PET-OMAD-S (machine-learned potential) gives Zr₂TaB₆ (No. 166) a K0 of 230 GPa. PBEsol predicts that Mo₂N (No. 136) has a volume of 12 Å³/atom. Experimentally, Mo2N (I41/amd) has a volume of 11.76 Å³/atom (diffraction). PBE predicts that rock-salt RbF (No. 225) (under 3 GPa pressure) (remark: without LO-TO splitting) has a maximum zone-center phonon frequency (no LO-TO splitting) of 172 cm-1. When RbF (Fm-3m) at ambient pressure is measured, the highest zone-centre phonon is 156 cm⁻¹ (far-infrared reflection). PBE+D3(BJ) predicts that 3C-SiC (uniaxial [110] strain of -1.6%) has a computed bandgap energy of 1.2 eV. Experimentally, unstrained SiC (cubic, F-43m) has a band gap of 2.42 eV. PBE0@PBE predicts that SrB₂SnO₆ (No. 148) (constrained to the CaB₂SnO₆ lattice) has a computed direct band gap of 7.591 eV. GLLB-SC predicts that marcasite-type RuAs₂ (No. 58) (-1.5% (100) biaxial strain) has a computed direct band gap of 0.981 eV. PET-OMAD-S (machine-learned potential) predicts that Ca₂Pd₂Ag (No. 71) has a G_VRH of 24.82 GPa, a Hill-averaged Young's modulus of 66.58 GPa, a ν_VRH of 0.341, a longitudinal sound speed in the polycrystalline material of 4.045 km s⁻¹, a transverse sound velocity vt of the polycrystalline aggregate of 1.987 km s⁻¹ and an elastic-constant Debye temperature TD of 240.1 K. PBEsol predicts that zinc-blende BP (F-43m) (+3% biaxial strain in the (001) plane, other dimensions held) has an energy relative to the unstrained structure of 25.91 meV/atom and an average in-plane normal stress (+ tensile, − compressive) of 11.34 GPa.